Computed values

InBiBa2Se5 (Cmc21, no. 36)
functional: PBEsol
length of lattice vector a: 4.299 angstrom
unit-cell parameter b: 18.948 angstrom
c: 13.069 angstrom
observed: a = 4.328, b = 19.117, c = 13.181 Å (293 K, diffraction, on the paper's own axes)